DFT results

HgAl2SiAs4 (space group #82), temperature: 300 | self-consistent phonons (a learned potential corrected by r²SCAN+rVV10, on DFT's structure as the potential relaxed it when warm) | static frequency of the softest supercell mode at room temperature from SCPH with an r2SCAN-corrected MLIP 32 cm^-1 | lowest cell-doubling ω_static (SCPH, 300 K, r2SCAN-corrected MLP) 35 cm^-1 | static ω(Γ) of the lowest optical branch at room temperature (SCPH, ML potential corrected to r2SCAN) 51 cm^-1 | lowest optical phonon frequency at q = 0 in the static limit, if the mode is polar, at room temperature from SCPH with a machine-learned potential corrected to r2SCAN 51 cm^-1 | anharmonicity score σ^A at room temperature from SCPH using an r2SCAN+rVV10-corrected MLIP 0.20 | SCPH volume V at room temperature with an interatomic potential corrected to the r2SCAN level 23.34 Å^3/atom
KNbS2 (space group P63/mmc), temperature: 300 | self-consistent phonons (a learned potential corrected by r²SCAN, on DFT's structure as the potential relaxed it when warm) | static frequency of the softest supercell mode at room temperature from SCPH with an r2SCAN-corrected MLIP 33 cm^-1 | lowest cell-doubling ω_static (SCPH, 300 K, r2SCAN-corrected MLP) 33 cm^-1 | static ω(Γ) of the lowest optical branch at room temperature (SCPH, ML potential corrected to r2SCAN) 50 cm^-1 | degree of anharmonicity at room temperature (SCPH, machine-learned potential corrected to r2SCAN) 0.17 | SCPH volume V at room temperature with an interatomic potential corrected to the r2SCAN level 20.40 Å^3/atom | vibrational contribution to the free energy at room temperature by SCPH with an interatomic potential corrected to the r2SCAN level 4.9 meV atom⁻¹ [experimental value: volume 19.65 Å³/atom (diffraction)]
CsTlP2S6 (space group #44), temperature: 300 | self-consistent phonons (a learned potential corrected by r²SCAN, on DFT's structure as the potential relaxed it when warm) | static frequency of the softest supercell mode at room temperature from SCPH with an r2SCAN-corrected MLIP 8 cm^-1 | lowest cell-doubling ω_static (SCPH, 300 K, r2SCAN-corrected MLP) 8 cm^-1 | static ω(Γ) of the lowest optical branch at room temperature (SCPH, ML potential corrected to r2SCAN) 23 cm^-1 | lowest optical phonon frequency at q = 0 in the static limit, if the mode is polar, at room temperature from SCPH with a machine-learned potential corrected to r2SCAN 23 cm^-1 | degree of anharmonicity at room temperature (SCPH, machine-learned potential corrected to r2SCAN) 0.25 | vibrational contribution to the free energy at room temperature by SCPH with an interatomic potential corrected to the r2SCAN level -23.2 meV atom⁻¹